Crystal; Symmetry; Case; Functional; Remark; Result; experimental value
cubic VSrO3; Pm-3m; ↑↓↑↓ spin stacking of (001) planes; PBEsol; -; "density of states within about 0.4 eV of the Fermi level 0.334 states/eV per atom; energy relative to the ferromagnetic start -6.90 meV per V atom"; -
hcp cobalt metal; P63/mmc; -; PBE; -; volume 10.9 Å³ per atom; volume = 11.07 Å³/atom (diffraction)
1T-platinum(IV) selenide; -; -2% axial strain in the [0001] direction; rev-vdW-DF2; without LO-TO splitting; highest zone-center phonon 220 cm⁻¹; -
fluorite-type cobalt disilicide; -; -; PBE; without LO-TO splitting; highest zone-center phonon 331 cm⁻¹; -
V2ScN2Br; P-6m2; -; TPSS; doubtful: it includes the strain energy of another functional's geometry; formation energy -0.92 eV per atom; -
CoRuH3; Cmcm; -; PBE; -; formation energy 0.23 eV per atom; -
SnMnCa; P4/nmm; -; PET-OMat-S (machine-learned potential); not the ground state; formation energy -0.28 eV per atom; -
VTaO5; I4mm; -; PET-MAD-S 1.6+D3(BJ) (machine-learned potential); -; volume 16.8 Å³ per atom; VTaO5 (Pnma): volume = 16.19 Å³/atom (diffraction)
HgCdZn2Te4; P-42m; -; PET-OMat-S (machine-learned potential); -; volume 32.9 Å³ per atom; -
NiCo3Fe4; Im-3m; -; MEAM (force field); -; lowest optical phonon at the zone centre (negative if imaginary) 62.34 cm⁻¹; -
PdNi3; P-6m2; -; PBE; -; "density of states within about 0.2 eV of the Fermi level 2.129 states/eV per atom; mean Fermi velocity 1.868 10⁵ m/s; spin polarisation near the Fermi level -81.71 %; largest spin moment on one atom 0.733 μB; Drude plasma energy (mean over directions) 5.851 eV; Drude plasma energy (in the basal plane) 5.944 eV"; -
α-aluminium hydride; -; -1.6% (0001) biaxial strain; LDA; -; volume 7.6 Å³ per atom; unstrained AlH3 (Pnnm): volume = 9.52 Å³/atom (293 K, diffraction)
In3GaP2As2; P-4m2; -; PBE; -; "lattice constant a 4.217 Å; lattice constant c 11.95 Å; density 4.891 g/cm³; mean distance to the nearest neighbour 2.559 Å; shortest distance from P to its first shell of neighbours 2.582 Å; longest distance from P to its first shell of neighbours 2.583 Å"; -
Ni2Pd; P-3m1; +2% axial strain in the [0001] direction; PBEsol; doubtful: the run may have ended in a false, metastable or unconverged electronic or spin state; "density of states within about 0.2 eV of the Fermi level 1.238 states/eV per atom; mean Fermi velocity 2.721 10⁵ m/s; largest spin moment on one atom 0.000 μB; energy relative to the unstrained cell 9.651 meV/atom; uniaxial stress, positive in tension 35.78 GPa"; -
MoTiSi4; Amm2; -; PBEsol; -; density of states within about 0.2 eV of the Fermi level 0.616 states/eV per atom; -
Zn5S3Se2; R3m; -; optB88-vdW; -; hole mass (harmonic mean over directions) 0.344 m_e; -
Mn2PdPt; P4mm; -; PBE; not the ground state; "Drude plasma energy (along c) 4.326 eV; resistivity times mean free path, ρλ (mean over directions) 8.954 10⁻¹⁶ Ω m²; resistivity times mean free path, ρλ (in the basal plane) 8.748 10⁻¹⁶ Ω m²; resistivity times mean free path, ρλ (along c) 9.396 10⁻¹⁶ Ω m²"; -
ZrSeTe; -; sheet; PW91; doubtful; ionization energy 5.71 eV; -
NbWTe4; -; sheet, +3% biaxial strain in its plane; PBE; -; "mean distance to the nearest neighbour 2.771 Å; height between the outermost atoms 3.710 Å; shortest distance from Te to its first shell of neighbours 2.749 Å; longest distance from Te to its first shell of neighbours 2.854 Å"; -
AlInN2; Cm; +3.6% axial strain in the [010] direction; PET-OMAD-S+D3(BJ) (machine-learned potential); -; "energy relative to the unstrained cell 9.939 meV/atom; uniaxial stress, positive in tension 6.931 GPa"; -
Ni3Pt3Fe2; P4mm; -0.75% (001) biaxial strain; MACE-MPA-0 (machine-learned potential); -; volume 13.1 Å³ per atom; -
Sn4Ge3Si3; Imm2; +0.75% axial strain in the [001] direction; PBE; -; "longest distance from Si to its first shell of neighbours 2.628 Å; mean transverse strain -0.217 %"; -
Zr2NO; R-3m; -; LDA; -; volume 11.7 Å³ per atom; -
GaB5N5P; P3m1; -; r2SCAN+D3(BJ); -; computed band gap 0.00 eV; -